compound & space group & case & method & remark & result & measured \\
\hline
orthorhombic intermetallic NbMoAg2Al4 & Pmm2, No. 25 & neutral Mo_Al (site 4 of 4), 32-atom host supercell & r2SCAN+SOC & - & electronic density of states near the Fermi level (within about 0.4 eV) 0.589 states/eV per atom & - \\
anti-ThCr2Si2-type BiLa2O2 & - & Fe_Bi, 20% Fe doping & HSE06 & - & electronic density of states near the Fermi level (within about 0.4 eV) 0.133 states/eV per atom; spin polarization near the Fermi level -1.41 %; total magnetization of the cell 2.186 μB; largest single-site spin moment (m_max) 3.332 μB & - \\
orthorhombic palladium nickel boride PdNi2B & Cmcm, No. 63 & - & PBEsol & - & electronic density of states near the Fermi level (within about 0.4 eV) 0.732 states/eV per atom & - \\
cubic Cr2CuO4 & - & - & TM & - & electronic density of states near the Fermi level (within about 0.4 eV) 0.508 states/eV per atom; spin polarization near the Fermi level 99.02 %; largest single-site spin moment (m_max) 2.637 μB & Cr2CuO4 (Fddd): ordered moment = 2.61 μB (for Cr, 2 K, neutron powder diffraction) \\
VCo2Si3 & R3m & Pt substituting for Co (next to 7 Si and 1 V), 1 in 8 & HISS+SOC & - & electronic density of states near the Fermi level (within about 0.4 eV) 0.177 states/eV per atom & - \\
Sc4AgZn2Al & R-3m & neutral Al vacancy, 32-atom cell & r2SCAN & - & electronic density of states near the Fermi level (within about 0.4 eV) 0.780 states/eV per atom & - \\
tetragonal intermetallic CaLaBi6 & P4/mmm, No. 123 & neutral Vac_Bi (next to 8 Bi, 2 Ca and 2 La), 32-atom host supercell & r2SCAN & doubtful & electronic density of states near the Fermi level (within about 0.4 eV) 0.560 states/eV per atom & - \\
tetragonal titanium vanadium oxide TiVO4 & I4_1md, No. 109 & - & PBEsol & - & electronic density of states near the Fermi level (within about 0.4 eV) 0.333 states/eV per atom; spin polarization near the Fermi level 79.46 %; polycrystalline shear modulus in the Voigt-Reuss-Hill approximation 101.1 GPa; VRH Young's modulus 262.5 GPa; elastic constant C11 435.8 GPa; elastic constant C12 66.86 GPa & - \\
tetragonal Ga2CuIr2MnTi2 & P-4m2, No. 115 & Sn_Ga, substituted fraction x = 1/8 & HSE06 & - & electronic density of states near the Fermi level (within about 0.4 eV) 0.250 states/eV per atom & - \\
monoclinic Ga2NP & Cm, No. 8 & neutral Vac_N (site 2 of 3), 24-atom host supercell & PBEsol & - & electronic density of states near the Fermi level (within about 0.4 eV) 0.130 states/eV per atom & - \\
rhombohedral intermetallic Ca2Rh3Zn & R-3m, No. 166 & - & HSE06 & - & electronic density of states near the Fermi level (within about 0.4 eV) 0.421 states/eV per atom & - \\
Ru3PtAl4 & Pmmm & Ga substituting for Al (next to 6 Al, 2 Pt and 6 Ru), 1 in 16 & optB88-vdW & - & electronic density of states near the Fermi level (within about 0.4 eV) 0.517 states/eV per atom & - \\